PBE+D3 run on ordered CGe0.5Si0.5 (space group C2/m, no. 12), external pressure of 3 GPa finished: average volume per atom = 11 Å3/atom
RPBE run on CoPtSn4 (space group P4/mmm, no. 123) finished: softest optical mode frequency at q = 0 (negative if unstable) = 63.49 cm-1
DFT (PBE) run on Mn2Al8Ge (space group P21/c, no. 14) finished: net magnetic moment μ = 0.0 μ_B/atom
GFN1-xTB (tight binding) run on GaB5N4P2 (space group Amm2, no. 38) (remark: doubtful: it relaxed to a cell whose proportions differ from the given one's by over 8%) finished: density of electronic states g(E) within roughly 0.4 eV on either side of the Fermi level = 0.228 states/eV per atom
PET-OMat-S (machine-learned potential) run on Zn2NiO3 (space group P-3m1, no. 164), -3% (0001) biaxial strain finished: average volume per atom = 10 Å3/atom
DFT (PBEsol) run on Sn2CSi (space group R3m, no. 160) finished: average volume per atom = 21 Å3/atom
r2SCAN meta-GGA run on RhRuZn2 (space group Fm-3m) finished: net magnetic moment μ = 0.3 μ_B/atom
PET-OMat-S+D3(BJ) (machine-learned potential) run on Ga2B2AsPSb2 (space group Pm, no. 6) finished: formation energy = 0.2 eV atom⁻¹
PET-OMAD-S+D3(BJ) (machine-learned potential) run on ScSb3Se2Te4, ultrathin sheet, +4.8% in-plane uniaxial strain perpendicular to the shortest lattice vector, other dimensions fixed finished: strain energy Es = 9.583 meV/atom, 2D uniaxial stress σ (positive in tension) = 2.128 N/m
DFT (PBE) run on ZrAs2 (zirconium diarsenide) (space group Pnma, no. 62), +2.25% [100]/[010] shear strain finished: calculated band gap Eg = 0.0 eV
optB88-vdW run on WMoO6 (space group Imma), +3.6% shear strain between [010] and [001] (remark: doubtful: the gap is so narrow that the bands may be crossed or inverted) finished: calculated band gap Eg = 0.1 eV
DFT (PBE) run on PbZn2PSb (space group P4mm, no. 99), external pressure of 3 GPa finished: average volume per atom = 24 Å3/atom
PET-OMAD-S (machine-learned potential) run on Te (space group P3221), at 4 GPa (remark: doubtful) finished: average volume per atom = 29 Å3/atom [expt.: Te (P3121) at ambient pressure: volume = 34.00 Å³/atom (diffraction)]
PBE0@PBE run on β-GaS (space group P63/mmc), on the lattice of GaSe finished: calculated band gap Eg = 2.3 eV [expt.: unstrained GaS (P63/mmc): band gap = 2.5 eV]
PET-MAD-S 1.6 (machine-learned potential) run on Pb2AlNbO6 (space group Pmm2, no. 25), -1.5% (001) biaxial strain finished: strain energy Es = 4.344 meV/atom, direction-averaged in-plane stress σip (positive for tension) = -3.433 GPa
PBE+D3 run on Al3PAs2 (space group P3m1), on the lattice of Ga3PAs2 finished: hole effective mass (harmonic mean over directions) = 0.271 m0